Calculated properties

According to r2SCAN+D4, spinel Cr₂ZnSe₄ has a magnetic moment per atom of 0.86 μB/atom. In the lab, it shows a saturation moment per atom of 0.8571 μB (spinel, 2 K, magnetisation).
According to BLYP, rock-salt AgCl in Fm-3m (remark: of the electrons alone, at long wavelengths) has a refractive index of 2.17 and a birefringence of 0.000. When it is measured, the refractive index is 2.07 (chlorargyrite, at 589 nm, cubic).
At the HSE06+D3 level, rock-salt NaBr shows a formation energy of -1.78 eV atom⁻¹. As measured, NaBr (Fm-3m) has a formation enthalpy of -361 kJ/mol (compiled standard enthalpy).
According to MS2, ZrGeTe₄ in Cmc2₁ has a calculated direct band gap of 0.51 eV.